Computed values

| formula | space group | system | measured | functional | result |
|---|---|---|---|---|---|
| KFeCl3 | Pnma | - | volume = 23.71 Å³/atom (diffraction) | PBEsol | volume 22 A^3/atom |
| Be3SSe2TeZn | Cm | (0 1 0) surface, 7.6 Å film | - | PBE | ionization potential (IP) 6.0 eV |
| SrPtGe3 | I4mm | (100) surface, 4.5 Å film | - | PBEsol | electron work function 4.1 eV |
| PdP2 (palladium diphosphide) | C2/c | (1 0 0) surface, 8.8 Å film | - | r²SCAN | surface energy γ 1.1 J/m² |